revPBE0 predicts that ordered In₀.₄Ga₀.₄Al₀.₂N (R3m) has a calculated minimum direct band gap of 2.284 eV.
LAK gives PbSb₂Te₄ (R3̄m) a calculated minimum direct band gap of 0.557 eV.
HSE06 hybrid DFT predicts that ordered Rb₀.₅Li₀.₅GaS₂ (I4̄) ((100) in-plane biaxial strain of +2%) has a calculated minimum direct band gap of 3.429 eV, an E_strained − E_unstrained of 3.144 meV/atom and a mean in-plane normal stress in the tension-positive convention of 1.020 GPa.
r2SCANh gives Sn2GeSi (R3m) (-3% biaxial strain in the (0001) plane) (remark: doubtful) a calculated minimum direct band gap of 0.707 eV.
TM predicts that Ag₂PbSiTe₄ (I4̄2m) (in the Ag₂CdSiTe₄ lattice) has a calculated minimum direct band gap of 0.920 eV.
GGA-PBEsol predicts that Cu₂HgSiSeTe₃ (Cm) (-3.6% [100] uniaxial strain, lateral dimensions fixed) (remark: doubtful: the gap is so narrow that the bands may be crossed or inverted) has a calculated minimum direct band gap of 0.121 eV.
DSH predicts that ordered Mg₀.₄Cd₀.₄Hg₀.₂Se₀.₂Te₀.₈ (Cm) ((010) in-plane biaxial strain of -1%) has a calculated minimum direct band gap of 1.999 eV.
HSE06 hybrid DFT gives ordered CdS₀.₂₅Se₀.₂₅Te₀.₅ (Cm) a calculated minimum direct band gap of 0.955 eV.
DFT-LDA predicts that TiSnPtS₆ (R3) ((0001) in-plane biaxial strain of -1.2%) has a calculated minimum direct band gap of 0.862 eV.
GGA-PBEsol gives LiScPtSn (F4̄3m) (+3% biaxial (001) strain at constant perpendicular cell length) a calculated minimum direct band gap of 1.290 eV.
M06-SX gives LuZnNO (P4/mmm) a calculated minimum direct band gap of 1.590 eV.
HSE06 hybrid DFT predicts that CdBe₂S₂Se (C222) has a calculated minimum direct band gap of 2.667 eV.
DD-PBE0+SOC predicts that MgZn5Te6 (P3m1) has a calculated minimum direct band gap of 1.866 eV.
TASK gives Na₂LiInBr₂Cl₄ (P1) (-0.8% [100] uniaxial strain) a calculated minimum direct band gap of 4.905 eV.
evGW0@r2SCAN gives K₂CaZrS₄ (P2/m) a calculated minimum direct band gap of 2.968 eV.
GGA-PBEsol gives Mg₂CuAlSe₄ (I4̄2m) ((100) in-plane biaxial strain of +3%) a calculated minimum direct band gap of 1.270 eV.
HSE06 hybrid DFT predicts that Cs₂Se (cesium selenide) (Fdd2) has a calculated minimum direct band gap of 2.926 eV.
r2SCANh gives ordered Ge₀.₅Si₀.₅C (P6̄m2) (at a pressure of 1.5 GPa) a calculated minimum direct band gap of 2.396 eV.
r2SCAN meta-GGA gives KCaSb (P6₃/mmc) (in the KSrSb lattice) a calculated minimum direct band gap of 0.925 eV.
HSE06 hybrid DFT gives ordered K₁.₅Na₀.₅Se (P4̄m2) a calculated minimum direct band gap of 3.000 eV.
HISS predicts that HfSe₃ (hafnium triselenide) (P2₁/m) (+0.75% [010] uniaxial strain) has a calculated minimum direct band gap of 1.714 eV.
GGA-PBEsol gives SrCaIn4O8 (F-43m) (on the lattice of SrCaSc4O8) a calculated minimum direct band gap of 2.359 eV.
HSE03 predicts that RbLi₂ScP₂ (P3̄m1) has a calculated minimum direct band gap of 1.489 eV.
HISS+SOC predicts that ordered Ga₀.₁₂₅Al₀.₈₇₅N (P3m1) has a calculated minimum direct band gap of 5.800 eV.
vdW-DF3-opt1 gives CsLaTe₂ (R3m) a calculated minimum direct band gap of 1.950 eV.
HSE06 hybrid DFT predicts that LuInO₃ (P2₁/m) has a calculated minimum direct band gap of 3.778 eV.
optB88-vdW gives ordered Mg₀.₅Zn₀.₅O (P4/mmm) a calculated minimum direct band gap of 2.761 eV. In the lab, Mg0.5Zn0.5O (alloy, P63mc) shows a band gap of 4.5 eV (film).
HSE06 hybrid DFT predicts that CdIn₂PbO₆ (R3) has a calculated minimum direct band gap of 1.659 eV.
SCAN+rVV10 gives Hf₂SnS₆ (P3̄m1) a calculated minimum direct band gap of 2.031 eV.
GW (G0W0 from r2SCAN) gives SnCl₂ (stannous chloride) (C2/m) a calculated minimum direct band gap of 3.734 eV. Experimentally, SnCl2 (Pnma) has a band gap of 3.9 eV (300 K, diffuse reflectance).
HSE06 hybrid DFT predicts that wulfenite (PbMoO4) (I41/a) has a calculated minimum direct band gap of 3.900 eV.
PBE0-1/3 predicts that HP3-silicon disulfide ((001) in-plane biaxial strain of -0.8%) has a calculated minimum direct band gap of 5.621 eV, an E_strained − E_unstrained of 0.333 meV/atom and a mean in-plane normal stress in the tension-positive convention of -0.232 GPa.